DFT results

| Formula | Space group | System | lab value | Functional | Remark | Result |
|---|---|---|---|---|---|---|
| SrIn2Sn intermetallic | P4/mmm | - | - | r2SCAN | - | width of the hyperbolic range of photon energy 0.00 eV; chroma C* 1; lightness L* 90; redness a* 1; yellowness b* 0.00; least plasma energy over polarisations 7.00 eV |
| Cu1 Ge1 S7 Tm3 | P63 | nonmagnetic calculation | - | r2SCAN | - | volume 20 Å³ per atom |
| calcium nitride Ca4N | P-3m1 | - | - | BEEF-vdW | - | energy of formation -0.4 eV per atom |
| SnSe | Pmn21 | - | SnSe (orthorhombic, distorted NaCl, Pnma): hole mass 0.15 m_e | r2SCAN | - | density-of-states mass of the electrons 0.40 mₑ; electron mass in the lightest direction 0.16 mₑ; electron mass in the heaviest direction 0.65 mₑ; electrons' distance to the next band at their edge 0.67 eV; density-of-states mass of the holes 1.91 mₑ; hole mass in the lightest direction 0.21 mₑ |
| half-Heusler ScAuSn | - | - | - | r2SCAN | - | energy of formation -0.9 eV per atom |
| RbLiP | I4/mmm | - | - | r2SCAN+rVV10 | - | volume 25 Å³ per atom |
| B1 N1 Ni1 Y1 | P4/nmm | - | - | r2SCAN | - | volume 11 Å³ per atom |
| B2 C2 In1 Ti4 | R3m | - | - | r2SCAN | - | volume 12 Å³ per atom |
| strontium cadmium zinc oxide Sr3CdZn5O9 | Cc | - | - | r2SCAN | - | static permittivity 10 |
| chalcopyrite CdGeP2 | I-42d | - | band gap 1.8 eV (0 K) | HSE06 | - | calculated band gap 1.8 eV |
| Sc2OsPt intermetallic | Fm-3m | - | - | PBEsol | - | resistivity at 300 K 5 μΩ cm |
| Ga2 Se4 Te1 | I4/m | - | - | r2SCAN+rVV10 | - | net moment 0.0 μB per atom |
| HfNbCo3Ga intermetallic | R3m | - | - | r2SCAN | - | density 10.14 g/cm³; cohesive energy 5.22 eV/atom; states at Fermi level 0.892 per eV per atom |
| YRh3Si2 | Cmmm | - | - | r2SCAN+rVV10 | - | energy of formation -1.1 eV per atom |
| thallium aluminum selenide TlAlSe2 | I4/mcm | - | - | r2SCAN+rVV10 | - | density-of-states mass of the electrons 0.306 mₑ; electron mass in the lightest direction 0.178 mₑ; electron mass in the heaviest direction 0.421 mₑ; electrons' distance to the next band at their edge 3.08 eV; density-of-states mass of the holes 1.281 mₑ; hole mass in the lightest direction 0.401 mₑ |
| NiPo | P63/mmc | - | - | r2SCAN | - | resistivity at 300 K 13 μΩ cm |
| zinc-blende GaP | F-43m | - | - | r2SCAN | - | calculated Kane energy of the transition across the least direct gap 16.88 eV; calculated height of the onset of absorption above the band gap 0.58 eV |
| Al1 Ga1 O6 Te1 | P312 | - | - | PBE | - | density-of-states mass of the holes 14.08 mₑ; holes' distance to the next band at their edge 0.56 eV |
| Ir4 Se1 Te7 | P3m1 | - | - | r2SCAN+rVV10 | - | volume 24 Å³ per atom |
| Zr2MoCd intermetallic | P4/mmm | - | - | PBEsol with the coupling to phonons | - | Sommerfeld coefficient γ 12.64 mJ/(mol K²) |
| alpha-BiBr | - | - | band gap 0.26 eV (4.2 K, scanning tunnelling spectroscopy away from step edges) | HSE06 | - | calculated band gap 1.1 eV |
| Br1 O1 Sm1 | P4/nmm | - | - | HSE06 | 4f levels left out | calculated band gap 5.6 eV |
| As4 Cu3 Nd4 Sb4 | P-42m | - | - | a learned potential, quasi-harmonic to first order, on a structure that the potential relaxed and DFT didn't | - | thermal expansion along c at 300 K by a learned potential 17.5 10⁻⁶/K |
| α-PbF2 | - | - | PbF2 (phase not stated): band gap 5.8 eV (300 K) | HSE06 | - | calculated band gap 5.6 eV |